Simulation summary

Crystal	Space group	System	experiment	Functional	Remark	Volume [Å³/atom]
Hf4CrCN4	I4mm	-	-	MS0	-	11.2
TiPt₃Au₂	Cmmm	-	-	PET-OMAD-S (machine-learned potential)	-	15.5
CsYO₂	P6₃/mmc	pressurized to 10 GPa	-	PET-MAD-S 1.6 (machine-learned potential)	-	16.7
Cr₂TaHfC₄	P2/m	-	-	DFT-r2SCAN	not the ground state	10.4
InPS3Se	P1	-	-	PET-OMat-S (machine-learned potential)	-	27.4
BaRhIrSi₂	I-4m2	-	-	PET-OMat-S (machine-learned potential)	-	21.0
TaMnPd₆	P4/mmm	pressurized to 10 GPa	-	DFT-r2SCAN	-	14.4
KLiTlAs	R3m	-	-	DFT (LDA)	-	26.1
Mn₂Rh₃Bi	P-3m1	-	-	PET-OMat-S (machine-learned potential)	-	15.9
Au₄Cu₄Ge	I4/mmm	-	-	DFT-PBEsol	-	14.6
rhombohedral lanthanum ferrite	R-3c	-2% axial strain in the [11-20] direction	unstrained LaFeO3 (Pnma): volume 12.10 Å³/atom (50 K, diffraction)	DFT-r2SCAN	-	12.1
Cr₇Al	I4/mmm	-	-	SevenNet-0 (machine-learned potential)	-	12.0
Sr₃LaRuZnO₈	Amm2	+0.8% isotropic strain within the (100) plane	-	MACE-MPA-0+D3(BJ) (machine-learned potential)	-	14.1
magnesium phosphide	C2/m	-0.8% isotropic strain within the (001) plane	unstrained Mg3P2 (Pn-3m): volume 20.75 Å³/atom (diffraction)	DFT-PBEsol	-	19.5
In₅GeS₄	I4/m	-	-	SevenNet-l3i5 (machine-learned potential)	-	22.5
Li₂AlGaSe₄	I-4	-	-	DFT-r2SCAN	-	23.2
PuAl2	P6/mmm	-	-	DFT-r2SCAN	not the ground state; doubtful: it relaxed to a cell whose proportions differ from the given one's by over 8%	20.4
PbHgSeTe	P4mm	-	-	DFT-r2SCAN	-	29.6
HfSc₂Pt₂Ag₃	Amm2	pressurized to 5 GPa	-	DFT-PBEsol	-	17.7
Ti₄Mo₃	C2/m	-	-	DFT-PBEsol	-	15.6
MgAg₂F₁₂	P-4m2	-	-	r2SCAN+D3(BJ)	-	14.4
Al₄N₂PAs	R3m	-	-	DFT-PBEsol	-	15.4
Zn₃SSeTe	Imm2	-	-	DFT-PBEsol	-	23.0
ScRhGe	P-62m	+1.6% axial strain in the [11-20] direction	-	DFT-HSE06	-	16.4
Fr₃RbCu₄	Pmmm	+0.5% isotropic strain within the (001) plane	-	r2SCAN0	-	42.6
SbAs₃Te₆	P2₁/m	-	-	PET-MAD-S 1.6 (machine-learned potential)	-	33.0
Ga2AlPAs2	Imm2	-1% biaxial strain in the (010) plane	-	SevenNet-0 (machine-learned potential)	-	22.4
Rb2TaBr6	Fm-3m	-	-	BEEF-vdW	-	36.2
Mg₂CdZnTe₄	Cm	-1.5% axial strain in the [001] direction	-	DFT-PBEsol	-	32.0
Mg₂CoAl	P6₃/mmc	-	-	DFT-HSE06	-	16.3
LiNbRuPb	F-43m	-	-	DFT-PBEsol	-	16.0
Ca₃Cd₂AsP₃	Cm	-	-	DFT-PBEsol	-	22.0